| crystal | space group | system | functional | remark | result | lab value |
|---|---|---|---|---|---|---|
| pyrochlore lutetium stannate | - | - | DFT-PBEsol | - | formation enthalpy -2.72 eV atom⁻¹ | - |
| La3NbO7 | Cmcm, orthorhombic | - | DFT-PBE | - | lattice parameter a 11.19 angstrom; b 7.626 angstrom; unit-cell parameter c 7.825 angstrom; D_calc 6.183 g/cm^3; mean nearest-neighbour distance 2.168 angstrom; min. La–1NN distance 2.343 angstrom | a = 11.176, b = 7.639, c = 7.761 Å (polycrystal, X-ray diffraction, on the paper's own axes) |
| EuAl2GeSn | Pnma, orthorhombic | - | PBE+U | - | maximum local spin moment 6.750 μ_B | - |
| InAlZnO4 | R3m, rhombohedral | -1% (0001) biaxial strain | DFT (LDA) | doubtful | orientationally averaged effective hole mass (harmonic average) 2.468 mₑ | - |
| Zn3Sb2 (trizinc diantimonide) | P42/nmc, tetragonal | - | DFT-PBEsol | - | average volume per atom 24.1 Å^3/atom | - |
| ScTaP2 | P-6m2, hexagonal | P-6m2 ordered phase, 5% dissimilar pairs | DFT-PBEsol | - | formation enthalpy -1.08 eV atom⁻¹ | - |
| MoS2 (molybdenum disulfide) | - | 2D sheet, uniaxial ε = +1% along the shortest lattice translation | DFT-PBE | - | ionization energy 5.90 eV | - |
| TbFe8NiSi2 | I41/amd, tetragonal | - | DFT-PBE | - | formation enthalpy -0.25 eV atom⁻¹ | - |
| zinc-blende GaAs | F-43m | - | DFT-PBEsol | - | theoretical energy gap 0.38 eV | band gap 1.35 eV (direct) |
| titanium dioxide(B) | C2/m, monoclinic | under uniaxial strain of +3.6% in the [001] direction | DFT-r2SCAN | - | orientationally averaged effective hole mass (harmonic average) 3.382 mₑ | unstrained TiO2 (anatase, I41/amd): hole mass 0.8 m_e (298 K) |
| In2ScAlO6 | Cm | - | DFT (LDA) | - | electron effective mass 0.29 mₑ | - |
| fluorite-type silica | - | - | DFT (LDA) | - | average volume per atom 7.7 Å^3/atom | SiO2 (P3121): volume 12.58 Å³/atom (diffraction) |
| TiPtSi2 | Pmmm | - | DFT-PBEsol | - | frequency of the lowest Γ-point optical mode (negative values denote imaginary frequencies) 51.47 1/cm | - |
| cubic perovskite barium zirconate | - | +1.5% (001) biaxial strain | AM05 | - | average volume per atom 15.1 Å^3/atom | unstrained BaZrO3 (Pm-3m): volume 14.73 Å³/atom (diffraction) |
| NaYSeTe | R3m, rhombohedral | - | DFT-PBEsol | - | orientationally averaged effective hole mass (harmonic average) 0.364 mₑ | - |
| TiSiC2 | P3m1, trigonal | +1% (0001) biaxial strain | DFT-PBE | - | frequency of the lowest Γ-point optical mode (negative values denote imaginary frequencies) 202.4 1/cm | - |
| Sr2HfZrO6 | P21/c, monoclinic | - | DFT-r2SCAN | doubtful | orientationally averaged effective hole mass (harmonic average) 4.200 mₑ | - |
| W3MoS8 | P-6m2 | -4.5% biaxial strain in the (0001) plane | PBE0@PBE | - | theoretical energy gap 2.11 eV | Mo0.25W0.75S2 (alloy, P63/mmc): band gap 2.27 eV (1 layer, 300 K, scanning tunnelling spectroscopy) |
| La2PbZrO6 | R32, rhombohedral | - | DFT-PBEsol | - | electron effective mass 1.75 mₑ | - |
| RhCuAl4 | I422 | +3.6% uniaxial strain along [001] | PET-OMAD-S (machine-learned potential) | - | average volume per atom 15.1 Å^3/atom | - |
| Sn4SSeTe2 | Pm | - | rev-vdW-DF2 | - | formation enthalpy -0.40 eV atom⁻¹ | - |
| GeSiO4 | P-6m2, hexagonal | at 8 GPa | DFT-r2SCAN | - | relative change in volume ΔV/V0 -5.014 % | - |
| MgTi4O8 | R-3m, rhombohedral | +1.6% (0001) biaxial strain | MACE-MPA-0 (machine-learned potential) | - | average volume per atom 11.9 Å^3/atom | - |
| Ba2SrTi3O9 | P-3m1, trigonal | - | DFT-PBEsol | - | electron effective mass 0.54 mₑ | - |